First-principles data

When monoclinic UCsO3Br in P2_1/m is calculated with SOGGA, the orientationally averaged electronic relative permittivity εr,∞ is 3.715 and the direction-averaged n(0) is 1.927. We ran DFT (r2SCAN) on monoclinic HgZn2P6F6 in C2/m (remark: doubtful) and found that its orientationally averaged electronic relative permittivity εr,∞ is 6.672 and its direction-averaged n(0) is 2.583. When rhombohedral S7O6F30 in R-3 is calculated with DFT (r2SCAN), the orientationally averaged electronic relative permittivity εr,∞ is 2.173, the direction-averaged n(0) is 1.474 and the birefringence (ne − no) is 0.012. When Mg10N4SeS3 in P1 is calculated with DFT-PBEsol (remark: doubtful), the orientationally averaged electronic relative permittivity εr,∞ is 5.913 and the direction-averaged n(0) is 2.432. Measurements on SrCl2 (Fm-3m) find an electronic permittivity of 2.86 (Lorentz-oscillator analysis of infrared reflectivity) and a refractive index of 1.65 (at 589 nm). We ran DFT-PBEsol on SrCl2 in Pnnm and found that its orientationally averaged electronic relative permittivity εr,∞ is 2.656 and its direction-averaged n(0) is 1.630. When cubic AlCuF4 in P-43m (at 6 GPa) is calculated with DFT-PBEsol (remark: doubtful), the orientationally averaged electronic relative permittivity εr,∞ is 2.562 and the direction-averaged n(0) is 1.601. When Zn3HgS3Se in Amm2 is calculated with DFT-PBEsol (remark: doubtful), the orientationally averaged electronic relative permittivity εr,∞ is 7.555 and the direction-averaged n(0) is 2.749. We ran DFT-PBEsol on In3Ga2AlP6 in Pm (remark: doubtful) and found that its orientationally averaged electronic relative permittivity εr,∞ is 10.62 and its direction-averaged n(0) is 3.259. We ran DFT-PBEsol on trigonal Zn3HgS4 in P3m1 (remark: doubtful) and found that its orientationally averaged electronic relative permittivity εr,∞ is 7.038 and its direction-averaged n(0) is 2.653. When trigonal Bi2UO6 in P-3m1 is calculated with r2SCAN+D4, the orientationally averaged electronic relative permittivity εr,∞ is 7.035, the direction-averaged n(0) is 2.652 and the birefringence (ne − no) is -0.035. When trigonal Ta2Na2Se3S in P3m1 is calculated with DFT-PBEsol (remark: doubtful), the orientationally averaged electronic relative permittivity εr,∞ is 11.73 and the direction-averaged n(0) is 3.425. When Cd3Zn3S2Se4 in P3m1 is calculated with DFT-PBEsol (remark: doubtful), the orientationally averaged electronic relative permittivity εr,∞ is 7.232 and the direction-averaged n(0) is 2.689. When tetragonal CaNa2SiSe4 in I-42m is calculated with DFT-PBEsol, the orientationally averaged electronic relative permittivity εr,∞ is 5.158, the direction-averaged n(0) is 2.271 and the birefringence (ne − no) is 0.072. When O3-CoNaO2 (+1% uniaxial strain along [1-100], other dimensions held) is calculated with DFT-PBEsol (remark: doubtful), the orientationally averaged electronic relative permittivity εr,∞ is 8.280 and the direction-averaged n(0) is 2.877. We ran DFT-PBEsol on CdZn4S2Se3 in Imm2 (remark: doubtful) and found that its orientationally averaged electronic relative permittivity εr,∞ is 7.007 and its direction-averaged n(0) is 2.647. When trigonal Zn2CaO3 in P3m1 is calculated with DFT-PBEsol (remark: doubtful), the orientationally averaged electronic relative permittivity εr,∞ is 4.549 and the direction-averaged n(0) is 2.133. We ran SG4 on orthorhombic Al2Ga3InN6 in C222 and found that its orientationally averaged electronic relative permittivity εr,∞ is 5.840 and its direction-averaged n(0) is 2.417. When rhombohedral Nb2LiKS6 in R3 is calculated with DFT-PBEsol (remark: doubtful), the orientationally averaged electronic relative permittivity εr,∞ is 8.155 and the direction-averaged n(0) is 2.856. We ran DFT-PBEsol on tetragonal Na2CsAsSe4 in I-42m (remark: doubtful) and found that its orientationally averaged electronic relative permittivity εr,∞ is 4.734 and its direction-averaged n(0) is 2.176. When Sc2In3BN6 in P3m1 is calculated with DFT-PBEsol (remark: doubtful), the orientationally averaged electronic relative permittivity εr,∞ is 11.52 and the direction-averaged n(0) is 3.394. We ran DFT-PBEsol on cubic Ag3P in Pm-3m (remark: doubtful) and found that its orientationally averaged electronic relative permittivity εr,∞ is 7.660 and its direction-averaged n(0) is 2.768. When Sc5AgS8 in F-43m is calculated with DFT-PBEsol (remark: doubtful), the orientationally averaged electronic relative permittivity εr,∞ is 7.790 and the direction-averaged n(0) is 2.791. When monoclinic SnCdNa2SSe3 in Cm is calculated with DFT-PBEsol (remark: doubtful), the orientationally averaged electronic relative permittivity εr,∞ is 5.310 and the direction-averaged n(0) is 2.304. Experiment gives unstrained Li3N (P6/mmm) a refractive index of 2.12 (at 589 nm). When alpha-Li3N (+2% biaxial strain in the (0001) plane) is calculated with AM05 (remark: doubtful), the orientationally averaged electronic relative permittivity εr,∞ is 5.962 and the direction-averaged n(0) is 2.442.